HSEsol gives a (110) film of PtNiAl2 (approximately 8 Å thick, with Ga on the outermost Al sites) a calculated Eg of 0.00 eV.
r²SCAN gives a neutral Te vacancy in Cs3RbTe2 in P-4m2 (24-atom cell, from the pure elements) an energy of formation of 4.08 eV.
r2SCAN+rVV10 predicts that Bi_Hg in montroydite (HgO) (with 12.5% bismuth) has a calculated width of the largest electronic gap close to EF of 1.090 eV and a calculated energy of the lowest unoccupied state relative to the highest occupied state of 0.000 eV. Experiment gives undoped HgO (montroydite, Pnma) a band gap of 1.9 eV.
DSH predicts that a neutral As vacancy (8-fold site) in Ca2CdAs2 in Cmc21 (30-atom cell) has a calculated width of the largest electronic gap close to EF of 0.730 eV, a calculated energy of the lowest unoccupied state relative to the highest occupied state of 0.404 eV, a total spin magnetic moment of the cell of 1 μB and a largest atomic spin magnetic moment of 0.092 μB. Experimentally, undoped Ca2CdAs2 (Cmc21) has a band gap of 1.0 eV (UV/vis absorption).
mTASK predicts that Pt_Fe in Fe2Al3Si in Fd-3m (substitution level 1/8) (remark: doubtful: the cells may be in different spin or electronic states, so their differences needn't come from the stated change) has a density of states N(E) averaged over approximately EF ± 0.4 eV of 0.422 states/eV per atom and a total spin magnetic moment of the cell of 1.993 μB.
B1WC predicts that FeRuAl6 in Pmn21 has a calculated Eg of 0.67 eV.
PBEsol predicts that Ge_C (site 3 of 8) in WSiC2 in R3m (with 3.12% germanium) (remark: doubtful: the cells may differ in a second way, such as a distortion that only some of them made, so their differences needn't come from the stated change) has a density of states N(E) averaged over approximately EF ± 0.4 eV of 0.284 states/eV per atom.
PBEsol predicts that the Hf4NiSn (101) surface in P4/mcc (4.2 Å thick) has a density of states N(E) averaged over approximately EF ± 0.2 eV of 0.968 states/eV per atom.
SevenNet-0 (machine-learned potential) gives a neutral Al-on-Pt antisite (next to 2 Al, 1 Ge, 4 Pt and 4 Sc) in Sc2Pt4AlGe in Amm2 (24-atom cell, from the pure elements) an energy of formation of 0.24 eV.
SevenNet-l3i5+D3(BJ) (machine-learned potential) predicts that Sr2Ca2SbBiO in I4mm has a shear modulus (VRH average) of 20.82 GPa, an E_Hill of 54.49 GPa, an elastic constant C11 of 81.39 GPa, an elastic constant C12 of 41.44 GPa, an elastic constant C13 of 27.98 GPa and an elastic constant C33 of 72.46 GPa.
PBEsol predicts that Cs2PtI2Br2 in Pmm2 has a Debye temperature derived from elastic moduli of 100.3 K.
MS-B86bl predicts that the IrCu (100) surface in C2/m (17.1 Å thick) has a density of states N(E) averaged over approximately EF ± 0.2 eV of 1.200 states/eV per atom.
LDA predicts that Cl substituting for O in La5Si3O in P63/mcm (1 in 4) has a density of states N(E) averaged over approximately EF ± 0.4 eV of 0.729 states/eV per atom.
r²SCAN gives a sheet of Li2ReBr6 in P-31m (1-layer-thick film) (remark: not the ground state) a largest atomic spin magnetic moment of 2.210 μB.
BEEF-vdW predicts that Ba_La (12-fold site) in La5Cu2Bi in I4/mcm (substitution level 1/20) (remark: doubtful: it includes the strain energy of another functional's geometry) has a substitution energy E_sub of 0.56 eV.
r²SCAN predicts that a neutral Y-on-Mn antisite in Y3Mn2Ge7 in P2/m (24-atom cell) has a density of states N(E) averaged over approximately EF ± 0.4 eV of 0.421 states/eV per atom, a spin polarisation in the vicinity of the Fermi level of -11.52 %, a total spin magnetic moment of the cell of 6.462 μB and a largest atomic spin magnetic moment of 3.187 μB.
HLE17 gives the Rb2HOBr (010) surface in P21/m (11.0 Å thick) a valence band maximum below the vacuum level of 5.66 eV.
r²SCAN gives V_Sb[0] (site 2 of 7) in GaAl6Sb7 in R3m (42 atoms per supercell, pure elements as reference) an energy of formation of 3.95 eV.
PET-OMAD-S (machine-learned potential) predicts that TiNbPdZn in P4mm has an enthalpy of formation of -0.31 eV atom⁻¹.
PBEsol gives MgZr5Zn4 in P4/mmm a density of states N(E) averaged over approximately EF ± 0.2 eV of 0.429 states/eV per atom.
r2SCAN+SOC gives Sc2Te3 in R-3 (remark: doubtful: the gap is so narrow that the bands may be inverted) a me* of 0.94 m0.
WC gives the Nb3Cr (110) surface in Fm-3m (11.2 Å thick) a density of states N(E) averaged over approximately EF ± 0.2 eV of 1.235 states/eV per atom.
rev-vdW-DF2 gives the TiTa2NbC4 (100) surface in I-4m2 (8.8 Å thick) an E_vac − EF of 3.92 eV.
PBEsol gives Sn substituting for Hf in Ba3ScHf2O9 in P-3m1 (1 in 4) (remark: doubtful: two programs disagree under PBEsol) a substitution energy E_sub of 5.35 eV.